DFT results

TiNi3 (space group Pm-3m), on the lattice of TiPt3 by DFT (PBEsol) => K<sub>0</sub> 42 GPa
cubic SnBaO<sub>3</sub> (space group Pm-3m, No. 221) by DFT (PBEsol) => K<sub>0</sub> 151 GPa; vs expt.: bulk modulus 145.8 GPa (polycrystal, 95% dense, ultrasonic pulse-echo)